Calculated properties

rocksalt PbPo, temperature: 300 by self-consistent phonons (a learned potential corrected by r2SCAN+rVV10, on DFT's structure as the potential relaxed it when warm) → lowest static phonon frequency in the supercell at 300 K (SCPH, r2SCAN-corrected potential) 12 cm-1, lowest static phonon frequency among unit-cell-doubling modes at 300 K from SCPH using an r²SCAN-corrected interatomic potential 17 cm-1, static frequency of the lowest optical mode at the zone's centre at 300 K by SCPH as relaxed by a learned potential corrected to r2SCAN+rVV10 (negative if imaginary) 31 cm⁻¹, SCPH static frequency of the lowest Γ-point optical mode (if polar) at 300 K with an r2SCAN-corrected MLIP 31 cm-1, anharmonicity measure σ at 300 K from SCPH with an r2SCAN-corrected potential 0.35, equilibrium volume at 300 K (SCPH, r2SCAN-corrected MLIP) 36.86 Å³ per atom; vs measured: volume = 35.77 Å³/atom (diffraction)
delafossite CuInO₂ (R3̄m, No. 166) by r2SCAN+rVV10 → computed Kane energy parameter of the lowest vertical band-to-band transition 0.00 eV
LiSrBi₂Br (P4/nmm, No. 129) by r2SCAN+rVV10, for the best-conducting or the mean polarisation → E_pl of the lowest plasmon mode (best-conducting or average polarization) 4.21 eV
WB2O6 (C2) by r2SCAN → enthalpy of formation -2.4 eV/atom
RbK₃S₃Cl₂ (Pmn2₁, No. 31) by DD-r2SCANH with spin-orbit coupling → computed VBM–CBM gap 3.9 eV
rhombohedral GeSe by r2SCAN, averaged at 300 K → average hole effective mass 0.12 mₑ
LaThBeSi₃ (Imm2, No. 44) by r2SCAN → 300 K resistivity of 8-nm-wide square nanowires calculated with the r²SCAN functional 25.1 micro-ohm cm
Li6Ca2CdO6 (R-3) by r2SCAN, averaged at 300 K → average hole effective mass 4.66 mₑ